Compound, Space group, Functional, Remark, Result, measured
Hf2Pd2GaSb, I-42d, r²SCAN, -, electronic permittivity 18.0; ionic permittivity 3.95; refractive index 4.24; birefringence 0.014; reflectance below the gap 0.383; electronic polarisability 24.5 Å³ per formula unit, -
chalcopyrite LiGaTe2, I-42d, r2SCAN and r2SCAN+rVV10, -, electronic permittivity 6.66; ionic permittivity 2.34; refractive index 2.58; birefringence 0.101; reflectance below the gap 0.195; electronic polarisability 18.4 Å³ per formula unit, -
CaRhF5, C2/c, HSE06, -, electronic permittivity 2.41; refractive index 1.55; birefringence 0.041; reflectance below the gap 0.047; electronic polarisability 7.91 Å³ per formula unit, -
α-SnSe, Pnma, r2SCAN and r2SCAN+rVV10, -, electronic permittivity 15.0; ionic permittivity 15.4; refractive index 3.88; birefringence 0.259; reflectance below the gap 0.348; electronic polarisability 10.7 Å³ per formula unit, "electronic permittivity = 18 (single crystal, along b, 295 K, far-infrared reflectance), refractive index = 3.9 (orthorhombic distorted rock salt, 300 K)"
CsHSeO4, P21/c, r²SCAN, -, electronic permittivity 2.43; ionic permittivity 3.32; refractive index 1.56; birefringence 0.043; reflectance below the gap 0.048; electronic polarisability 9.54 Å³ per formula unit, -
CoO, R-3m, r2SCAN+U and HSE06, -, electronic permittivity 4.91; ionic permittivity 8.75; refractive index 2.22; birefringence 0.012; reflectance below the gap 0.143; electronic polarisability 2.61 Å³ per formula unit, "CoO (B1, Fm-3m): refractive index = 2.33 (at 589 nm); CoO (rocksalt, paramagnetic, Fm-3m): electronic permittivity = 5 (single crystal, 300 K, infrared reflectivity fit up to 2000 cm-1)"
ZrS2, P63mc, r2SCAN and r2SCAN+rVV10, -, electronic permittivity 7.86; ionic permittivity 22.1; refractive index 2.80; birefringence 0.892; reflectance below the gap 0.225; electronic polarisability 11.5 Å³ per formula unit, "ZrS2 (CdI2 type, P-3m1): electronic permittivity = 9.23 (in the basal plane, 298 K, infrared reflectance); ZrS2 (P-3m1): refractive index = 3.14 (in the basal plane)"
La2MgMoO6, P21/c, HSE06, -, electronic permittivity 4.60; refractive index 2.14; birefringence 0.024; reflectance below the gap 0.132; electronic polarisability 16.6 Å³ per formula unit, -
Zn3V2TeO10, P21/c, r²SCAN, -, electronic permittivity 4.04; ionic permittivity 8.59; refractive index 2.01; birefringence 0.154; reflectance below the gap 0.112; electronic polarisability 26.1 Å³ per formula unit, -
Ba2LuTaO6, Fm-3m, r²SCAN, has imaginary modes, electronic permittivity 4.34; ionic permittivity 33.5; refractive index 2.08; birefringence 0.000; reflectance below the gap 0.123; electronic polarisability 18.5 Å³ per formula unit, -
α-MgAgSb, -, r²SCAN, -, electronic permittivity 20.8; ionic permittivity 10.9; refractive index 4.56; birefringence 0.023; reflectance below the gap 0.410; electronic polarisability 13.9 Å³ per formula unit, -
2H-MoSe2, P63/mmc, HSE06, -, electronic permittivity 12.5; refractive index 3.53; birefringence 1.463; reflectance below the gap 0.312; electronic polarisability 11.9 Å³ per formula unit, "electronic permittivity = 17.1 (2H, in the basal plane, infrared reflectivity), refractive index = 4.22, size of the birefringence = 1.44 (layered, uniaxial, at 1550 nm, optically negative, spectroscopic ellipsometry)"